DFT results

ordered Sn<sub>0.25</sub>Si<sub>0.75</sub> (Fmm2) / GFN1-xTB (tight binding) / volume 25.4 Å³/atom
ordered In<sub>0.25</sub>Ga<sub>0.25</sub>Sc<sub>0.5</sub>N (P3m1), neutral vacant Sc site (Va<sub>Sc</sub>) (site 2 of 2), supercell of 32 atoms / r²SCAN / net spin moment of the cell 3 μB / largest spin moment on one atom 0.648 μB
AgCu (R-3m) / PET-OMAD-S (machine-learned potential) / energy of formation 0.12 eV/atom
NiFe, (110) slab, approx. thickness: 9 Å, orientation: {100} (parent cubic basis) / GGA-PBE / net moment 1.74 μB/atom
Zr<sub>2</sub>V<sub>3</sub>Fe (R-3m), Ti at the Zr position (Ti<sub>Zr</sub>), 1 in every 8 substituted / GGA-PBEsol / density of states within about 0.4 eV of the Fermi level 0.981 states/eV per atom
ScInAl2N4 (P2/m), neutral Al-on-In antisite, 32-atom cell, from the pure elements / GGA-PBE / defect formation energy -3.05 eV
CdZn<sub>2</sub>S<sub>3</sub> (R3), P at the S position (P<sub>S</sub>) (site 4 of 4), 1 in every 12 substituted / GGA-PBE / lattice constant a 6.871 Å / lattice constant c 19.49 Å / mean distance from the doped site to its 4 nearest neighbours 2.392 Å / change in volume per atom 0.169 %
NbTaMo2 (Fm-3m), (110) surface, 4.5 Å film / GGA-PBE / surface energy 2.66 J/m2
MoSiC2 (P3m1), neutral Mo vacancy (site 1 of 2), 32-atom cell / r²SCAN / mean outward shift of the defect site's first shell of neighbours 0.049 Å / largest shift of a host atom 0.115 Å
Na<sub>3</sub>BSeS<sub>2</sub> (C2/c) / HSE06@PBE / calculated band gap 3.44 eV
CdZnSeTe (P3m1), neutral Te vacancy, 36-atom cell, from the pure elements / LDA (remark: doubtful: it includes the strain energy of another functional's geometry) / defect formation energy 3.15 eV
rhombohedral MoS<sub>2</sub>, ultrathin sheet, 4-layer / LDA (remark: doubtful) / ionization energy 5.28 eV; vs lab value: MoS2 (2H monolayer, P63/mmc): ionisation energy 6.02 eV (monolayer, UPS)
MnCoP(010) (Pnma), thickness t = 3.4 Å / MACE-MPA-0 (machine-learned potential) / surface energy 2.04 J/m2
BN (P-6m2), sheet, 3 layers / rev-vdW-DF2 / mean distance to the nearest neighbour 1.449 Å / height between the outermost atoms 6.543 Å / mean spacing of the layers 3.271 Å
AlN (Fm-3m) / HSE06 / calculated widest gap near the Fermi level 5.814 eV / calculated gap between filled and empty levels 5.814 eV; vs lab value: AlN (P63mc): band gap 6.3 eV (direct)
CoNiGeSi (P21/m), (001) surface, 5.8 Å film / GGA-PBEsol / density of states within about 0.2 eV of the Fermi level 0.579 states/eV per atom
hexagonal Ag<sub>2</sub>O, Hg at the Ag position (Hg<sub>Ag</sub>), 1 in every 18 substituted / PET-OMat-S (machine-learned potential) / substitution energy -0.26 eV
Ge2Si (F222), neutral Ge vacancy (next to 4 Si), under -1% of biaxial strain in the (110) plane ({100} on the underlying cubic axes), 30-atom cell, Si-rich / PET-OMAD-S (machine-learned potential) / defect formation energy 2.94 eV
CdZnF4 (Cmmm), (010) surface, 14.0 Å film / RPBE / ionization energy 7.87 eV
ordered AgAl<sub>0.75</sub>In<sub>0.25</sub>Te<sub>2</sub> (C2) / RPBE (remark: doubtful: it includes the strain energy of another functional's geometry) / energy of mixing from AgInTe2 and AgAlTe2 in the I-42d structure 1.301 meV/atom
CaC<sub>2</sub>-II(010) (C2/c), thickness t = 6.1 Å / GGA-PBE / electron affinity 3.05 eV
ZnAl2O4 spinel (Fd-3m) / GGA-PBE / volume 9.8 Å³/atom; vs lab value: volume 9.44 Å³/atom (diffraction)
Ge2SiN4 (I-42d), neutral Li interstitial, 28-atom cell, from the pure elements / WC (remark: doubtful: it includes the strain energy of another functional's geometry) / defect formation energy 2.67 eV
ordered AlSb<sub>0.75</sub>As<sub>0.25</sub> (P-43m) / LDA / calculated band gap 0.80 eV
AlB<sub>4</sub>N<sub>3</sub>P<sub>2</sub> (Cm), neutral vacant N site (Va<sub>N</sub>) (site 2 of 3), 30-atom supercell, referenced to the pure elements / optB88-vdW (remark: doubtful: it includes the strain energy of another functional's geometry) / defect formation energy 4.00 eV
Pb2HfSnO6 (Amm2) / WC / calculated widest gap near the Fermi level 2.273 eV / calculated gap between filled and empty levels 2.273 eV
ordered GeS<sub>0.5</sub>Te<sub>0.5</sub> (Pmc2<sub>1</sub>) / rev-vdW-DF2 / lattice constant a 3.955 Å / lattice constant b 4.472 Å / lattice constant c 11.16 Å / density 5.129 g/cm³ / mean distance to the nearest neighbour 2.528 Å / mean distance from Te to its 3 nearest neighbours 2.792 Å
Pt2S2SeTe (P3m1) / LDA (remark: doubtful: it includes the strain energy of another functional's geometry) / energy of formation -0.41 eV/atom
B33 ZrNi / GGA-PBE / energy of formation -0.47 eV/atom; vs lab value: formation enthalpy -101 kJ/mol (298 K, direct synthesis calorimetry)
TiCrC<sub>2</sub>(11-20) (R-3m), thickness t = 8.8 Å / GGA-PBEsol (remark: doubtful) / work function 4.46 eV
ZrSe<sub>2</sub> (P6<sub>3</sub>/mmc), ultrathin sheet, 2-layer / PBE+D3(BJ) / electron affinity 5.61 eV; vs lab value: ZrSe2 (P-3m1): electron affinity 5.02 eV ((001) face, photoemission threshold minus known band gap)
TaMoS<sub>2</sub>Se<sub>2</sub> (P3m1), Sb at the Se position (Sb<sub>Se</sub>) (next to 3 Mo), 1 in every 8 substituted / PBE+D3(BJ) / lattice constant a 3.302 Å / lattice constant c 12.28 Å / mean distance from the doped site to its 3 nearest neighbours 2.762 Å / change in volume per atom 0.195 %